r2SCAN+rVV10 predicts that cubic ScNi2Al (space group #225) has an average volume per atom of 13.4 A^3/atom.
r2SCAN+rVV10 predicts that rhombohedral Hg13Cd2 (space group #166) has an average volume per atom of 25.1 A^3/atom.
r²SCAN gives TiNi2Cu (space group Pmmn) an average volume per atom of 11.8 A^3/atom.
PBE0 gives tetragonal LiAg7Au8F32 (space group #97) an average volume per atom of 15.4 A^3/atom.
r²SCAN gives rhombohedral Sn16PoS31 (space group #160) an average volume per atom of 24.1 A^3/atom.
r²SCAN gives Heusler ScPt2Al an average volume per atom of 16.0 A^3/atom.
r²SCAN gives Os2Ge3 (space group P-4c2) an average volume per atom of 15.5 A^3/atom. When it is measured, the volume is 15.02 Å³/atom (diffraction).
r2SCAN+rVV10 gives triclinic SrCaTbBiO6 (space group #2) an average volume per atom of 14.3 A^3/atom.
r2SCAN+rVV10 gives cubic PtIn6Ge2O9 (space group #225) an average volume per atom of 14.2 A^3/atom. Measurements on it find a volume of 14.14 Å³/atom (293 K, diffraction).
r2SCAN+rVV10 predicts that KV5Se8 (space group Cm) has an average volume per atom of 20.8 A^3/atom.
r²SCAN predicts that monoclinic RbRuS2 (space group #15) has an average volume per atom of 26.6 A^3/atom.
r2SCAN+U gives spinel Co3O4 an average volume per atom of 9.4 A^3/atom. Experiment gives Co3O4 (Fd-3m) a volume of 9.37 Å³/atom (diffraction).